Task: estimate the DFT (r2SCAN) result for Cd$_{2}$B$_{2}$O$_{5}$ (cadmium pyroborate) (P$\bar{1}$).
Answer: mean atomic volume 11.7 Å³ per atom
In experiments on it, the volume is 11.68 Å³/atom (293 K, diffraction).